First-principles data

Q: What does PET-OMAD-S (machine-learned potential) give for CrMo3 [Fm-3m]?
A: The atomic volume is 14 Å3/atom.

Q: What does PBEsol give for rock-salt KBr [Fm-3m]?
A: The atomic volume is 35 Å3/atom.
In experiments on it, the volume is 35.94 Å³/atom (diffraction).

Q: What does PBEsol give for B11 TiAu [P4/nmm]?
A: The atomic volume is 16 Å3/atom.
In experiments on TiAu (Pm-3m), the volume is 17.23 Å³/atom (diffraction).

Task: estimate the vdW-DF result for fluorite-type barium fluoride (-1.2% uniaxial strain along [001]).
Answer: atomic volume 20 Å3/atom
As measured, unstrained BaF2 (Fm-3m) has a volume of 19.86 Å³/atom (diffraction).

Q: What does PBE give for fcc copper?
A: The atomic volume is 12 Å3/atom.
As measured, Cu (Fm-3m) has a volume of 11.60 Å³/atom (diffraction).

Q: What does PET-OMat-S (machine-learned potential) give for Ca2ZnN2 [I4/mmm]?
A: The atomic volume is 16 Å3/atom.
Experiment gives Ca2ZnN2 (I4/mmm) a volume of 16.26 Å³/atom (diffraction).

Task: estimate the PBE result for GeSi3 [P3m1] (-1% biaxial strain in the (0001) plane).
Answer: atomic volume 21 Å3/atom

Task: estimate the PBE result for NaCl-type cesium iodide.
Answer: atomic volume 60 Å3/atom
When CsI (Pm-3m) is measured, the volume is 47.62 Å³/atom (diffraction).

Task: estimate the PW91 result for layered LiRhO2 [R-3m] (+1.6% uniaxial strain along [11-20]).
Answer: atomic volume 10 Å3/atom

Task: estimate the PET-OMAD-S (machine-learned potential) result for rutile zinc fluoride.
Answer: atomic volume 12 Å3/atom
Experimentally, it has a volume of 11.56 Å³/atom (293 K, diffraction).

Task: estimate the PET-OMat-S (machine-learned potential) result for O3-NaRhO2 (+1% biaxial strain in the (11-20) plane).
Answer: atomic volume 11 Å3/atom
Measurements on unstrained NaRhO2 (R-3m) find a volume of 10.75 Å³/atom (diffraction).

Q: What does r2SCAN give for cubic Laves phase LuAl2 [Fd-3m]?
A: The atomic volume is 19 Å3/atom.

Q: What does LAK give for MgPb3S4 [Pm-3m]?
A: The atomic volume is 26 Å3/atom.

Q: What does PBEsol give for zinc blende aluminum arsenide (-1.5% biaxial strain in the (001) plane)?
A: The atomic volume is 22 Å3/atom.
Experiment gives unstrained AlAs (F-43m) a volume of 22.67 Å³/atom (diffraction).

Q: What does SevenNet-l3i5 (machine-learned potential) give for hcp magnesium [P63/mmc]?
A: The atomic volume is 23 Å3/atom.
Experiment gives Mg (P63/mmc) a volume of 23.79 Å³/atom (diffraction).

Q: What does PBE give for Si2GeSn [Fmm2] (-1% uniaxial strain along [010])?
A: The atomic volume is 26 Å3/atom.

Task: estimate the LAK result for AlB2N2P [P3m1] (-0.75% biaxial strain in the (0001) plane).
Answer: atomic volume 10 Å3/atom

Task: estimate the PBEsol result for AgCNi3 [Pm-3m].
Answer: atomic volume 11 Å3/atom

Task: estimate the PET-OMAD-S (machine-learned potential) result for rutile GeO2 [P42/mnm] (+1% biaxial strain in the (001) plane).
Answer: atomic volume 10 Å3/atom
Experiment gives unstrained GeO2 (P42/mnm) a volume of 9.20 Å³/atom (diffraction).

Task: estimate the PBE+D3(BJ) result for wurtzite zinc oxide [P63mc].
Answer: atomic volume 12 Å3/atom
In the lab, ZnO (P63mc) shows a volume of 11.90 Å³/atom (293 K, diffraction).

Task: estimate the EAM (force field) result for hcp rhenium (+1.5% biaxial strain in the (10-10) plane).
Answer: atomic volume 15 Å3/atom
In experiments on unstrained Re (P63/mmc), the volume is 14.71 Å³/atom (diffraction).

Task: estimate the r2SCAN result for W2CoNi [Pmmm].
Answer: atomic volume 13 Å3/atom

Task: estimate the EDIP (force field) result for 3C-silicon carbide [F-43m] (-1.2% uniaxial strain along [110]).
Answer: atomic volume 10 Å3/atom
Experiment gives unstrained SiC (F-43m) a volume of 10.35 Å³/atom (diffraction).

Task: estimate the PBEsol result for LiTiO2 [I41/amd].
Answer: atomic volume 8 Å3/atom